Calculated properties

crystal	symmetry	system	expt.	method	remark	V/N [Å³ per atom]
TiWO<sub>5</sub>	Amm2, #38	-3% (100) biaxial strain	-	PET-OMat-S (machine-learned potential)	-	12.7
TiSiC<sub>2</sub>	P3m1, #156	-0.8% (11-20) biaxial strain	-	DFT (PBEsol)	-	11.4
Mn<sub>3</sub>Cu<sub>3</sub>ZnAl<sub>5</sub>	P4mm, #99	uniaxial strain ∥ [100]: +1.6%	-	PET-OMat-S (machine-learned potential)	-	13.2
Ga<sub>2</sub>Al<sub>2</sub>PSb<sub>3</sub>	R3m, #160	-	-	MACE-MPA-0 (machine-learned potential)	-	27.6
PbSnTe2	P4/mmm	+1.5% uniaxial strain along [100]	-	DFT (PBEsol)	-	32.5
V<sub>6</sub>GaSi	Pm-3, #200	-4.5% (001) biaxial strain	-	DFT (PBEsol)	-	12.3
MgTi2O4	Fd-3m	-	-	DFT (PBEsol)	doubtful	10.7
ScMgGe	P6<sub>3</sub>/mmc, #194	-	-	PET-OMAD-S (machine-learned potential)	-	18.5
Pb2MgS2Se	P3m1	-	-	PBE+U	-	24.8
CaMgNH	I-4m2, #119	-	-	DFT (r2SCAN)	-	13.3
SnC	P3m1, #156	-	-	PET-OMAD-S (machine-learned potential)	-	15.9
NbTe4	P4/mcc	-	volume = 28.88 Å³/atom (diffraction)	MACE-MPA-0 (machine-learned potential)	-	29.5
Pt<sub>2</sub>HgTe<sub>3</sub>	P-3m1, #164	-1% (0001) biaxial strain	-	DFT (PBEsol)	-	24.0
Heusler ScAg<sub>2</sub>In	-	-	volume = 18.97 Å³/atom (diffraction)	DFT (PBEsol)	-	18.6
InN	-	-	volume = 15.39 Å³/atom (diffraction)	DFT (LDA)	-	15.4
Ba<sub>2</sub>VRuO<sub>6</sub>	Fmmm, #69	-	-	PBE+U	-	12.9